Q: What does DFT (LDA) give for indium hafnium oxide (In2Hf2O7) [C2/m]?
A: The volume per atom is 14.5 Å³ per atom.

Task: estimate the PET-OMAD-S (machine-learned potential) result for NiAs-type PdSb (under 2 GPa).
Answer: volume per atom 19.8 Å³ per atom
In experiments on PdSb (P63/mmc) at ambient pressure, the volume is 20.10 Å³/atom (diffraction).